Computed values

[B3PW91] 4H-zinc sulfide, under uniaxial strain of -3% in the [1-100] direction: theoretical minimum direct energy gap = 3.535 eV; vs measured: unstrained ZnS (4H, P63mc): band gap = 3.85 eV
[hybrid DFT (HSE06)] Sr₂CdGeN (space group P2₁/m), biaxially strained by -2% in the (001) plane: theoretical E_gap = 0.00 eV
[hybrid DFT (HSE06)] Mg₄SnO₅ (space group I4): theoretical minimum direct energy gap = 3.696 eV
[DFT (PBEsol)] La₂RhAl₄Ge₂ (space group I4/mmm): density of states N(E) averaged over approximately E_F ± 0.2 eV = 0.481 states/eV per atom, Hill-averaged shear modulus G_H = 54.68 GPa, Hill-averaged Young's modulus = 135.4 GPa, elastic constant C11 = 167.1 GPa, elastic constant C12 = 48.35 GPa, elastic constant C13 = 40.32 GPa
[DFT (PBEsol)] molybdenum diarsenide (space group Cmc2₁), biaxially strained by +1% in the (001) plane: density of states N(E) averaged over approximately E_F ± 0.2 eV = 0.205 states/eV per atom, elastic strain energy = 2.999 meV per atom, half-trace of the in-plane stress tensor (compression negative) = 2.911 GPa
[DFT (PBEsol)] La₄SeS₃O₄ (space group Cm), at 6 gigapascals: m_e* = 0.51 m_e
[optB88-vdW] marcasite FeS2 (space group Pnnm): m_e* = 1.45 m_e
[DFT (r2SCAN)] YPdCd (space group P-62m): formation energy per atom = -0.74 eV/atom
[DFT (r2SCAN)] CsHg₂GaTe₄ (space group I222): volume = 40.1 Å³ per atom
[SevenNet-0 (machine-learned potential)] ZrMo₆P₄ (space group P-6m2): Hill-averaged shear modulus G_H = 41.51 GPa, Hill-averaged Young's modulus = 117.3 GPa, elastic constant C11 = 313.8 GPa, elastic constant C12 = 246.8 GPa, elastic constant C13 = 182.9 GPa, elastic constant C33 = 231.3 GPa
[hybrid DFT (HSE06)] LaAlF₆ (space group Fm-3m), under uniaxial strain of -1% in the [110] direction: mass per unit volume = 3.283 g/cm³, avg. NN distance r_NN = 1.873 Å, shortest F–neighbor distance in the first coordination shell = 1.808 Å, maximum distance from F to its first-shell neighbors = 1.810 Å, mean lateral strain ε_lat = 0.401 %
[DFT (r2SCAN)] Nb₃WAl₂B₂ (space group P3m1): volume = 14.8 Å³ per atom
[DFT (PBEsol)] Pb3MoO6 (space group C2/m), on the lattice of Ca3MoO6: density of states N(E) averaged over approximately E_F ± 0.2 eV = 0.062 states/eV per atom
[AM05] Al₂BiO₅ (space group C2/c) (remark: doubtful: it includes the strain energy of another functional's geometry): formation energy per atom = -2.07 eV/atom
[hybrid DFT (HSE06)] AgBGeS₄ (space group I-4): mass per unit volume = 3.788 g/cm³, avg. NN distance r_NN = 2.058 Å, lattice parameter along the a axis = 5.635 Å, lattice constant c = 8.824 Å, mean radius of the first coordination shell around the sulfur site = 1.926 Å
[rev-vdW-DF2] sulfur trioxide (space group P2₁/c), under uniaxial strain of +1% in the [001] direction: volume = 13.2 Å³ per atom; vs measured: unstrained SO3 (P21/c): volume = 13.78 Å³/atom (diffraction)